Calculated properties

Task: estimate the HSE06 result for triclinic Ta₄Hf₃NbC₄ (P1, No. 1).
Answer: computed band-gap energy 0.00 eV

Q: What does r2SCAN give for tetragonal CaPtSi₃ (I4mm, No. 107)?
A: The lattice parameter a is 4.226 Å, the unit-cell parameter c is 9.846 Å, the crystal density is 6.033 g/cc and the ⟨d_NN⟩ is 2.544 Å.
When it is measured, a = 4.199, c = 9.811 Å (tetragonal, noncentrosymmetric CeRhSi3 type, 100 K, synchrotron powder XRD).

Task: estimate the r2SCAN result for tetragonal Ca₄ZnO₅ (I4, No. 79) (+5.4% [001]/[110] shear strain).
Answer: lowest Γ-point phonon frequency excluding acoustic modes (imaginary reported as negative) 98.97 cm^-1

Q: What does PBEsol give for rhombohedral Pb₂CdSnSe₄ (R3̄m, No. 166) (remark: without LO-TO splitting)?
A: The highest Γ-point phonon frequency is 155 cm^-1.

Q: What does PBEsol give for hexagonal digallium trisulfide (P6₁, No. 169)?
A: The atomic volume is 21.3 Å^3/atom.
When Ga2S3 (Cc) is measured, the volume is 21.34 Å³/atom (294 K, diffraction).

Task: estimate the r2SCAN result for hexagonal Nb₂P₃ (P6̄m2, No. 187).
Answer: phonon contribution to the basal-plane electrical resistivity at 300 K 96.27 uOhm cm, phonon contribution to the c-axis resistivity at 300 K 173.2 uOhm cm, λ_ep 0.868 and electronic mean free path ℓ at 300 K 1.960 nm

Task: estimate the PET-MAD-S 1.6 (machine-learned potential) result for 2H-gallium monophosphide (+1.5% (112̄0) biaxial strain).
Answer: lattice thermal conductivity at 300 K, averaged over x, y and z 79.10 W/m·K, κ_L (⊥ c, 300 K) 81.81 W/m·K, κ_L,c(300 K) 73.69 W/m·K and direction-averaged lattice contribution to the thermal conductivity at 300 K with every element isotopically pure 84.54 W/m·K
Experimentally, GaP (F-43m) has a thermal conductivity of 110 W/(m K) (298 K, undoped). Experimentally, unstrained GaP (F-43m) has a thermal conductivity of 110 W/(m K) (300 K). Experimentally, unstrained GaP (zincblende, F-43m) has a thermal conductivity of 0.8 W/(cm K) (300 K).

Task: estimate the r2SCAN+SOC result for cubic TiFeCoSi (F4̄3m, No. 216) (+1.5% (001) biaxial strain).
Answer: net magnetic moment μ 0.25 μB/atom
Experiment gives unstrained TiFeCoSi (F-43m) a saturation moment per atom of 0.3108 μB (magnetometry).